Simulation summary

* Rh12Si7Sr2 (space group P-6, no. 174), compare: mixture: PBEsol against the same mixture relaxed again formation energy with respect to competing phases (PBEsol) 0.0 meV per atom
* AlO4Ta (space group C2/m, no. 12), temperature: 300, mass of: Al, mass: 181.0: Boltzmann equation in r2SCAN, with Al's mass set to 181 coherence fraction κC/(κP + κC) at 300 K from r2SCAN BTE calculations with one element's mass modified 2.14 %, four-phonon contribution to the total scattering rate of heat-carrying phonons at 300 K with one element's mass modified (BTE, r2SCAN) 3.6 %, Λ50 at 300 K (phonon BTE, r2SCAN, mass of one element changed) 90.8 nm, lattice thermal conductivity along the a axis at 300 K from the Boltzmann transport equation in r2SCAN with the atomic mass of one element changed 11.45 W/m·K, κL along b at 300 K (r2SCAN, phonon BTE, modified mass for one element) 16.01 W/m·K, c-axis lattice thermal conductivity at 300 K from the Boltzmann transport equation in r2SCAN with the atomic mass of one element altered 12.71 W/m·K
* Al4MnS8Zn (space group P-4, no. 81): r2SCAN+rVV10 κ-weighted median phonon MFP (r2SCAN, BTE, 300 K) 127.9 nm, four-phonon scattering fraction for heat-carrying modes at 300 K from the Boltzmann transport equation with r2SCAN 7.0 %
* CaCd2O3 (space group Cmcm, no. 63): r2SCAN total magnetic moment per atom 0.00 Bohr magnetons per atom
* HgMg2Se4Zn (space group I-42m, no. 121): derived from AMSET without the carriers' screening of phonons (r2SCAN's bands fitted to HSE06's, with spin-orbit coupling), and from the phonons' Boltzmann equation (r2SCAN+rVV10) figure of merit zT at 600 K and optimal hole doping, with κl scaled from its 300 K value 0.333
* Mg4MnSe5 (space group I-4): r2SCAN+rVV10 (remark: the magnetic order is undecided) maximum local magnetic moment 4.32 μB, saturation magnetization 0.00 T, magnetic energy difference ΔE = E_other − EFM (lowest-energy other order) 0.0 meV per magnetic atom
* HoIr3Ge7 (space group R-3c): r2SCAN (remark: only rough, in a semimetal) ratio of the second-largest to the largest principal plasma energy 1
* O7SeWZn2 (space group P21, no. 4): r2SCAN largest principal value of the r2SCAN BTE lattice thermal conductivity tensor at 300 K 1.34 W/m·K
* O6SnTi2 (space group P42/mnm, no. 136): r2SCAN total magnetic moment per atom 0.00 Bohr magnetons per atom
* Ca2InN (space group Cmcm): r2SCAN+rVV10 ratio of the second-largest to the largest principal plasma energy 0.69, flat-surface absorptance averaged over the solar spectrum 52 %, visible light transmission (VLT) at 10 nm film thickness 41 %, localised surface plasmon Q factor (−ε1/ε2) for 633 nm light 0.00, 633 nm reflectivity 47 %, variation of reflectance R with polarisation at 633 nm 25 points
* Ho3O4I (space group Cmcm): r2SCAN cell volume per atom 17.5 A^3/atom
* Mo2RuSe4 (space group P-1, no. 2): r2SCAN total magnetic moment per atom 0.00 Bohr magnetons per atom
* CdGaSSb (space group R3m, no. 160), temperature: 300, mass of: S, mass: 121.8: Boltzmann equation in r2SCAN, with S's mass set to 121.8 coherence fraction κC/(κP + κC) at 300 K from r2SCAN BTE calculations with one element's mass modified 0.68 %, four-phonon contribution to the total scattering rate of heat-carrying phonons at 300 K with one element's mass modified (BTE, r2SCAN) 15.7 %, Λ50 at 300 K (phonon BTE, r2SCAN, mass of one element changed) 64.8 nm, lattice thermal conductivity along the a axis at 300 K from the Boltzmann transport equation in r2SCAN with the atomic mass of one element changed 8.36 W/m·K, κL along b at 300 K (r2SCAN, phonon BTE, modified mass for one element) 8.36 W/m·K, c-axis lattice thermal conductivity at 300 K from the Boltzmann transport equation in r2SCAN with the atomic mass of one element altered 7.17 W/m·K
* Al9Ni2Sr (space group P6/mmm, no. 191), (11-21)-oriented surface, nonmagnetic calculation: r2SCAN surface energy γ 1.09 J m-2
* GaIS (space group I41/a, no. 88): r2SCAN+rVV10 B0 13 GPa
* Co3Ni13 (space group Amm2): r2SCAN calculated density 9.24 g/cc, formation energy with respect to competing phases 38 meV per atom, cohesion energy 4.64 eV/atom, DOS at EF 1.31 per eV per atom
* beta-MnO2: r2SCAN cell volume per atom 9.2 A^3/atom [experiment: volume 9.24 Å³/atom (diffraction)]
* Zn2MoO4(TeO3) (space group P21): HSE06 total magnetic moment per atom 0.00 Bohr magnetons per atom
* La2O5Zr (space group Pnma, no. 62): r2SCAN formation energy -3.74 eV/atom
* CF2Ho2 (space group P-3m1, no. 164): HSE06 (remark: 4f levels left out) calculated minimum vertical gap between the valence and conduction bands 2.11 eV
* N3YZr2 (space group P-3m1, no. 164), (10-12)-oriented surface: r2SCAN vacuum work function 1.81 eV
* BaAg2GeS4 (space group I-42m): r2SCAN+rVV10 formation energy -0.94 eV/atom
* W7Zr (space group P4/mmm, no. 123), (111)-oriented surface: r2SCAN vacuum work function 4.25 eV
* Fe5Ni (space group Cmmm, no. 65): r2SCAN+DMFT at 600 K with a fixed double counting change in resistivity ρ on lowering the assumed scattering rate from Γ to Γ/10 10 %, S²σ (paramagnetic, DMFT, T = 600 K) 0.0 μW/(cm K²), paramagnetic DMFT electronic thermal conductivity at 600 K 19.3 W/m·K